DFT results

LaRhPF(100) [No. 129], 5.8 Å film / PBEsol / theoretical band gap 0.00 eV
MgInAl(100) [No. 129], 6.2 Å film / r2SCAN / theoretical band gap 0.00 eV
CuBiO2 [No. 12] / HISS / theoretical band gap 2.77 eV
InGaP2(11-20) [No. 156], 6.0 Å film / HSE06@PBE / theoretical band gap 1.77 eV; vs observed: bulk Ga0.5In0.5P (alloy, F-43m): band gap = 1.9 eV (298 K, direct, random alloy (disordered Ga/In))
Nb5W4Al [P4/mmm], (101) surface, 12.7 Å film / r²SCAN+SOC / theoretical band gap 0.00 eV
Cd4ZnS5(11-20) [No. 160], 6.1 Å film / HSE06 / theoretical band gap 2.82 eV
MnFeSn4 [I422], (100) surface, 6.5 Å film / HISS / theoretical band gap 0.00 eV
ScAl2(10-10) [No. 194], 13.8 Å film / r²SCAN+rVV10 / theoretical band gap 0.00 eV; vs observed: bulk ScAl2 (C15 (Cu2Mg type), Fd-3m): band gap = 0 eV (a metal, no gap)
Sc4PtAu2Zn(11-20) [No. 166], 4.7 Å film / HSE06 / theoretical band gap 0.00 eV
ZrTa2Si2 [No. 127] / PBEsol / theoretical band gap 0.00 eV
MgZr2N3 [No. 62] / r2SCAN / theoretical band gap 0.00 eV
Sc5Cu4Al [P4/mmm], (101) surface, 12.6 Å film / HSE06 / theoretical band gap 0.00 eV
Rb4O8I3Cl [No. 44] / BLYP / theoretical band gap 0.71 eV
MgNiO3 [No. 62] / HSE06 / theoretical band gap 1.11 eV
LiMgPdSn [F-43m] / r²SCAN+rVV10 / theoretical band gap 0.00 eV
Sr4ZnIn(110) [No. 123], 8.4 Å film / HSE06 / theoretical band gap 0.00 eV
VRhMn2Se8 [No. 2] / rev-vdW-DF2 / theoretical band gap 0.00 eV
Pd2AgSn4 [R-3m], (10-11) surface, 7.5 Å film / HSE06 / theoretical band gap 0.00 eV
BaPtGa3 [No. 107] / PBEsol / theoretical band gap 0.00 eV
Mg3IrCu [No. 63] / PBEsol / theoretical band gap 0.00 eV
calcium ruthenium trioxide (CaRuO3) [No. 167] / HSE12 / theoretical band gap 0.00 eV; vs observed: CaRuO3 (Pnma): band gap = 0 eV (a metal, no gap)
InBi2Te4 [No. 166], isolated sheet, 2 layers / HSE06+D3(BJ) / theoretical band gap 0.00 eV
LaAgOSe(101) [No. 129], 11.2 Å film / PBEsol / theoretical band gap 1.09 eV
ScTiCu4Ga2 [No. 123] / EV93 / theoretical band gap 0.00 eV